At the DFT (PBE) level, hexagonal close-packed titanium shows a volume of 17 Å³/atom. In the lab, it shows a volume of 17.66 Å³/atom (diffraction).
According to MACE-MPA-0 (machine-learned potential), double perovskite Ba2MnMoO6 (Fm-3m) has a volume of 14 Å³/atom. Experimentally, it has a volume of 13.62 Å³/atom (diffraction).
According to PBEsol+D3(BJ), rhombohedral K2ClBr (R-3m, no. 166) (+1.5% uniaxial strain along [11-20]) has a computed VBM–CBM gap of 4.3 eV.
At the hybrid DFT (HSE06) level, a sheet of GaTeCl shows a computed VBM–CBM gap of 3.3 eV.
At the B3PW91 level, tetragonal Al2PAs (P-4m2, no. 115) (on the lattice of Ga2PAs) shows a computed minimum direct band gap of 2.726 eV.
At the DFT (PBEsol) level, α-quartz beryllium difluoride (P3121, no. 152) shows an average electron effective mass of 0.67 m₀.
According to DFT (PBE), rutile titanium(IV) oxide (+1.2% uniaxial strain along [001]) has an average Poisson strain of -0.413 %.
At the MACE-MPA-0 (machine-learned potential) level, rhombohedral HgB2TiO6 (R-3, no. 148) shows a volume of 11 Å³/atom.
At the PET-MAD-S 1.6 (machine-learned potential) level, tetragonal Pb2SnTiO6 (I4/m, no. 87) (-2% biaxial strain in the (100) plane) shows a strain-induced change in total energy of 10.17 meV atom⁻¹ and an average in-plane stress (σ_xx + σ_yy)/2 (tensile > 0) of -6.586 GPa.
At the PET-OMat-S (machine-learned potential) level, orthorhombic B4N3P (Amm2, no. 38) shows a softest optical mode frequency at q = 0 (negative if unstable) of 262.8 cm^-1.
According to DFT (PBEsol), ZrSnO4 (P2/c) has a computed minimum direct band gap of 3.143 eV.
According to MACE-MPA-0 (machine-learned potential), tetragonal ReMoO6 (P4/mmm, no. 123) (at 2.5 GPa) has a volume of 14 Å³/atom.
At the WC level, rhombohedral Hf3Nb2N5 (R-3m, no. 166) (at 6 GPa) shows a computed VBM–CBM gap of 0.0 eV.
At the DFT (PBEsol) level, Mg2Si (Fm-3m) shows a longitudinal wave velocity of the polycrystalline aggregate of 7.646 km s⁻¹, a transverse sound velocity v_t of the polycrystalline aggregate of 4.789 km s⁻¹ and a Debye temperature from elastic constants of 568.6 K. In experiments on it, the Debye temperature is 450 K (300 K).
At the DFT-LDA level, trigonal CdSnPCl (P3m1, no. 156) shows an average DOS within approximately ±0.2 eV of the Fermi level of 0.193 states/eV per atom.
According to MACE-MPA-0 (machine-learned potential), trigonal CdMgSSe (P3m1, no. 156) has a bulk modulus K of 46 GPa.